Within DFT-PBE, Na2TaNbO6 (R3) (+1% biaxial strain in the (0001) plane) is found to have a volume per atom of 12 Å3/atom.
SiO2 (P6222) was studied in DFT-PBEsol, where its volume per atom equals 14 Å3/atom. As measured, it has a volume of 13.23 Å³/atom (diffraction).
HfMo2N3 (P-6m2) ((0001) plane strained biaxially by +1.2%) was studied in DFT-r2SCAN, where its volume per atom equals 11 Å3/atom.
Within MACE-MPA-0 (machine-learned potential), V3PtZn8 (P4/mmm) (remark: not the ground state) is found to have a volume per atom of 14 Å3/atom.
CuGaI4 (I-4) ((001) plane strained biaxially by +2.25%) was studied in DFT-PBE, where its volume per atom equals 43 Å3/atom. Measurements on unstrained CuGaI4 (I-4) find a volume of 35.91 Å³/atom (diffraction).
HgCdSTe (R3m) was studied in PET-OMAD-S (machine-learned potential), where its volume per atom equals 29 Å3/atom.
Mn6GaBi (P-6m2) (+0.8% strain applied along the [0001] axis) was studied in DFT-PBE, where its volume per atom equals 14 Å3/atom.
Within SevenNet-0 (machine-learned potential), CrTiHfN3 (P3m1) ((0001) plane strained biaxially by +2%) is found to have a volume per atom of 10 Å3/atom.
zirconium(III) nitride (ZrN) (P6_3/mmc) was studied in rev-vdW-DF2, where its volume per atom equals 12 Å3/atom. Experiment gives ZrN (Fm-3m) a volume of 11.99 Å³/atom (diffraction).
L12 TaIr3 (Pm-3m) was studied in DFT-PBEsol, where its volume per atom equals 15 Å3/atom. Experimentally, TaIr3 (Pm-3m) has a volume of 14.67 Å³/atom (diffraction).
NiCo3Si8 (Cmmm) ((010) plane strained biaxially by -1.6%) was studied in DFT-PBE, where its volume per atom equals 13 Å3/atom.
Within DFT-PBE, MgZn2O3 (P3m1) (at 12 gigapascals) is found to have a volume per atom of 11 Å3/atom.
Na3ZrF8 (Cmcm) was studied in DFT-PBE, where its volume per atom equals 16 Å3/atom.
SnGeP2 (I-42d) was studied in DFT-PBEsol, where its volume per atom equals 22 Å3/atom.
BVO4 (I-4) (at 2 GPa) was studied in PET-OMat-S (machine-learned potential), where its volume per atom equals 13 Å3/atom.
barium dichloride (BaCl2) (P-62m) was studied in DFT-PBE, where its volume per atom equals 30 Å3/atom. As measured, BaCl2 (Fm-3m) has a volume of 32.95 Å³/atom (diffraction).
Within MACE-MPA-0 (machine-learned potential), Na3H6PO7 (R3) is found to have a volume per atom of 10 Å3/atom.
Within MACE-MPA-0 (machine-learned potential), pyrite cobalt disulphide is found to have a volume per atom of 14 Å3/atom. Measurements on it find a volume of 14.16 Å³/atom (295 K, diffraction).
Within PBE+U, CuCrO2 (C2/m) is found to have a volume per atom of 11 Å3/atom. When CuCrO2 (R-3m) is measured, the volume is 10.91 Å³/atom (diffraction).
Within DFT-PBE, wurtzite GaAs (P63mc) is found to have a volume per atom of 24 Å3/atom. Experiment gives GaAs (F-43m) a volume of 22.59 Å³/atom (diffraction).
Within PET-OMat-S (machine-learned potential), CoFeC4 (R-3m) is found to have a volume per atom of 8 Å3/atom.
Fe5Co4Pd (P4/m) was studied in EAM (force field), where its volume per atom equals 12 Å3/atom.
Within PET-OMAD-S (machine-learned potential), VNbCN (P4/mmm) ((001) plane strained biaxially by -1.2%) is found to have a volume per atom of 10 Å3/atom.
B2 ZrCu ((001) plane strained biaxially by +1.5%) was studied in DFT (LDA), where its volume per atom equals 16 Å3/atom.